First-principles data

r2SCAN+U predicts that Mn5Ti3Ge2O20 in P2/m (remark: the magnetic order is undecided) has a magnetic polarization J of 0.12 T and an energy advantage of parallel spin alignment over the best alternative arrangement of -15 meV per magnetic atom.
r2SCAN meta-GGA predicts that BiAlSiS4 in Ccce has a magnetic polarization J of 0.00 T and an energy advantage of parallel spin alignment over the best alternative arrangement of -9 meV per magnetic atom.
r2SCAN+U gives Fe₂O₄Si olivine a magnetic polarization J of 0.00 T and an energy advantage of parallel spin alignment over the best alternative arrangement of -15 meV per magnetic atom.
r2SCAN+rVV10 gives Ba₂BiTe in C2/m a magnetic polarization J of 0.00 T and an energy advantage of parallel spin alignment over the best alternative arrangement of -11 meV per magnetic atom.
r2SCAN+U+rVV10 gives As₄H₁₀NiO₁₆ in P1̄ (remark: the magnetic order is undecided) a magnetic polarization J of 0.07 T and an energy advantage of parallel spin alignment over the best alternative arrangement of 0.0 meV per magnetic atom.
r2SCAN meta-GGA gives TiNiSi-type CoGeMn a magnetic polarization J of 1.20 T and a Fermi-level spin polarization magnitude of 84 %. In experiments on it, the saturation moment per atom is 1.29 μB (polycrystal, 2 K, magnetometry to 7 T).
r2SCAN meta-GGA gives Li₂Ni₁₉O₃₂Si₆ in C2/m a magnetic polarization J of 0.04 T.
r2SCAN meta-GGA predicts that LiNi4O5 in C2/m has a magnetic polarization J of 0.00 T and an energy advantage of parallel spin alignment over the best alternative arrangement of -124 meV per magnetic atom.
r2SCAN+U predicts that Gd₂Mo₂O₇ in I4₁/a has a magnetic polarization J of 1.50 T and an energy advantage of parallel spin alignment over the best alternative arrangement of 1 meV per magnetic atom. In experiments on Gd2Mo2O7 (cubic pyrochlore, Fd-3m), the saturation moment per atom is 1.436 μB (powder, 2.5 K, magnetisation).